Calculated properties

Zr4MoGe3 (space group I4/mcm)
functional: BEEF-vdW
volume: 19 Å³/atom

SrRh6GeAs3 (space group P-6m2), neutral Ge-on-As antisite, 33-atom cell
functional: PBEsol
density of states within about 0.4 eV of the Fermi level: 0.448 states/eV per atom

SrMg2PtGa(100) slab (space group I4mm), d_slab = 4.4 Å
functional: HSE06
remark: doubtful
density of states within about 0.2 eV of the Fermi level: 0.428 states/eV per atom

TiCu3Al2(10-10) slab (space group P63/mmc), d_slab = 3.5 Å
functional: EAM (force field)
surface energy: 1.5 J/m2

CdS (space group Pmmn), Se_S center (site 1 of 2), 1 out of 12
functional: PBEsol
substitution energy: 0.2 eV

Nb5Ga3, (101) film, about 11 Å thick
functional: HISS
work function: 4.1 eV

CuAl2-type FeSn2
functional: r²SCAN
remark: not the ground state
volume: 19 Å³/atom
expt.: volume = 18.97 Å³/atom (diffraction)

Ag2SbS3(100) slab (space group Imm2), d_slab = 9.2 Å
functional: MGGAC
calculated smallest direct gap: 1.621 eV

2H-MoSe2, vanadium-for-molybdenum substitution, 12.5% V doping
functional: mBEEF
remark: doubtful: the moment doesn't fit the electron count, so bands are partly filled on this k-mesh
net spin moment of the cell: 0.812 μB
largest spin moment on one atom: 0.710 μB

CaAl2Te4 (space group Cccm), Ge_Al center, 1 out of 12
functional: PBEsol+D3
calculated gap between filled and empty levels: 0.000 eV

HfTiSSe3 (space group P3m1), I substituting for Se (site 6 of 6), 1 in 18
functional: LDA
density of states within about 0.4 eV of the Fermi level: 0.389 states/eV per atom

Y2SnC(11-20) slab (space group P63/mmc), d_slab = 9.0 Å
functional: EV93
density of states within about 0.2 eV of the Fermi level: 0.417 states/eV per atom